Calculated properties

crystal & symmetry & system & theory & remark & result & experiment \\
\hline
MnNaCl$_3$ & R$\bar{3}$ & (0001) face, 12.3 Å thin film & r2SCAN & - & magnetic moment 1.00 μ_B/atom & - \\
GaTe & R-3m & - & rVV10 & doubtful: it relaxed to a cell whose proportions differ from the given one's by over 8% & volume per atom 31.6 Å^3/atom & GaTe (C2/m): volume = 29.94 Å³/atom (diffraction) \\
zircon VScO$_4$ & - & sulfur incorporated on the oxygen sublattice, site fraction 1/24 & DD-r2SCANH & - & calculated widest DOS gap near the Fermi level E$_F$ 3.902 eV; calculated occupied-unoccupied gap 3.902 eV & undoped VScO4 (I41/amd): optical gap = 3.49 eV (77 K, lowest band of the luminescence excitation spectrum) \\
stannite HgCu$_2$SiTe$_4$ & I$\bar{4}$2m & bismuth incorporated on the mercury sublattice, site fraction 1/5 & rev-vdW-DF2 & doubtful & net magnetic moment of the simulation cell (spin only) 0.380 μ_B; maximum atom-resolved spin moment 0.076 μ_B & - \\
InPd$_4$Y$_5$ & P4/mmm & (101) face, 3.4 Å thin film & PBEsol & - & electronic DOS in a window of about ±0.2 eV centered on the Fermi energy 0.990 states/eV per atom & - \\
SrCaZr2N4 & Imma & - & HSE06 & doubtful: the cell and its end members may not have kept one structure & energy of mixing ΔE$_{mix}$ (reference states: CaZrN$_2$ and SrZrN$_2$, both in space group Imma) 65.34 meV per atom & - \\
W$_2$Nb$_2$O$_{11}$ & R$\bar{3}$m & - & HSE06+D3 & - & calculated min. direct gap 3.758 eV & - \\
Au$_2$Nb$_3$ & I4/mmm & arsenic incorporated on the gold sublattice, site fraction 1/10 & HSE06 & - & ΔE$_{sub}$ -0.14 eV & - \\
Al$_4$PtCa & Cmcm & (110) face, 8.1 Å thin film & r2SCAN & - & electronic DOS in a window of about ±0.2 eV centered on the Fermi energy 0.415 states/eV per atom & - \\
Sn$_2$Ni & Fm$\bar{3}$m & neutral interstitial hydrogen atom, 24-atom supercell, Sn-rich conditions & r2SCAN+SOC & - & formation energy 1.10 eV & - \\
Al$_2$CoTa & P4/mmm & (110) face, 8.0 Å thin film & PBEsol & - & electronic DOS in a window of about ±0.2 eV centered on the Fermi energy 0.596 states/eV per atom; spin polarisation in the vicinity of the Fermi level -5.99 %; maximum atom-resolved spin moment 0.580 μ_B & - \\
Mo$_4$W$_5$Ta & P4/mmm & (110) face, 8.9 Å thin film & HSE06 & - & electronic DOS in a window of about ±0.2 eV centered on the Fermi energy 0.600 states/eV per atom & - \\
ordered Mg$_{0.5}$Cd$_{0.5}$S & Pmmn & (010) face, 15.9 Å thin film & WC & doubtful: it includes the strain energy of another functional's geometry & specific surface energy 0.51 J/m^2 & - \\
Al$_{12}$NiCo$_3$Ta$_8$ & R$\bar{3}$m & - & EAM (force field) & doubtful: it relaxed to a cell whose proportions differ from the given one's by over 8% & compression modulus 126 GPa & - \\
Zr$_2$HfSe$_3$Te$_3$ & - & arsenic incorporated on the tellurium sublattice (site 3 of 3) in a sheet, site fraction 1/9 & r2SCAN & - & a-axis length 3.849 angstrom; length of lattice vector b 20.26 angstrom; thickness d from the bottommost to the topmost atom 3.729 angstrom; mean dopant-site bond length (CN = 3) 2.625 angstrom; relative variation of the area per atom -1.314 % & - \\
LaPd6Te2 & I4mm & (100) surface, 6.2 Å film & HSE06 & - & calculated band gap 0.00 eV & - \\
ordered GaTe$_{0.375}$Se$_{0.625}$ & Pm & arsenic incorporated on the tellurium sublattice (site 1 of 3), site fraction 1/6 & r2SCAN+D3(BJ) & doubtful: the k-mesh, or the interpolation on it, may be too coarse & mean dopant-site bond length (CN = 3) 2.417 angstrom & - \\
rock-salt CoC & - & - & PBEsol & - & electronic DOS in a window of about ±0.4 eV centered on the Fermi energy 0.827 states/eV per atom; G$_{Hill}$ 76.80 GPa; VRH Young's modulus 214.3 GPa; C$_{11}$ 621.4 GPa; C$_{12}$ 202.3 GPa; C$_{44}$ 33.10 GPa & - \\
Fr2TaOCl5 & I4mm & (100) surface, 3.5 Å film & HISS & - & calculated band gap 4.90 eV & - \\
Al$_5$Ga$_3$P$_4$As$_4$ & P1 & tin incorporated on the gallium sublattice (site 3 of 3), site fraction 1/6 & HSE06 & - & calculated widest DOS gap near the Fermi level E$_F$ 1.799 eV; calculated occupied-unoccupied gap 0.000 eV & - \\
CdCu$_2$SiS$_2$Se$_2$ & C2 & antimony incorporated on the cadmium sublattice, site fraction 1/4 & r2SCAN & doubtful: the moment doesn't fit the electron count, so bands are partly filled on this k-mesh & calculated widest DOS gap near the Fermi level E$_F$ 0.214 eV; calculated occupied-unoccupied gap 0.000 eV & - \\
Sc5In3N8 & P2/m & neutral In vacancy (site 2 of 2), 32-atom cell, from the pure elements & rMS-RPBEl & doubtful: it includes the strain energy of another functional's geometry & formation energy 4.62 eV & - \\
TaInOBr$_4$ & C2 & nanosheet, 1-layer slab & HSE06 & - & ionization potential 6.62 eV & - \\
AuBa$_2$P & R3m & (11$\bar{2}$0) face, 4.6 Å thin film & HISS+SOC & - & calculated min. direct gap 1.741 eV & - \\
ZnNi$_2$Ta & P4/mmm & - & PET-OMat-S (machine-learned potential) & - & compression modulus 170 GPa & - \\
InGaTe2 & - & Zn substituting for In in a sheet, 1 in 9 & HSE06 & doubtful & net magnetic moment of the simulation cell (spin only) 1 μ_B & - \\
Ga$_3$Sr$_2$ & C2/c & aluminum incorporated on the gallium sublattice (site 3 of 3), site fraction 1/18 & r2SCAN+D3(BJ) & - & ΔE$_{sub}$ 0.58 eV & - \\
Ti$_5$Mg & P$\bar{6}$m2 & neutral titanium on the magnesium site, calculated in a cell of 24 atoms & r2SCAN & - & max. displacement of host atoms 0.098 angstrom & - \\
Cu$_2$MgSiS$_4$ & Pmn2$_1$ & arsenic incorporated on the silicon sublattice, site fraction 1/4 & r2SCAN & - & ΔE$_{sub}$ 2.80 eV & - \\
Sn$_3$Y$_5$ & I4/mcm & (101) face, 13.5 Å thin film & HSE06 & doubtful: it includes the strain energy of another functional's geometry & specific surface energy 0.98 J/m^2 & - \\
CoNbGe2 & P4/nmm & (101) surface, 13.5 Å film & MACE-MPA-0 (machine-learned potential) & - & specific surface energy 1.68 J/m^2 & - \\
Sc$_3$Y$_5$As$_8$ & R$\bar{3}$m & - & HSE06 & - & calculated occupied-unoccupied gap 0.000 eV & - \\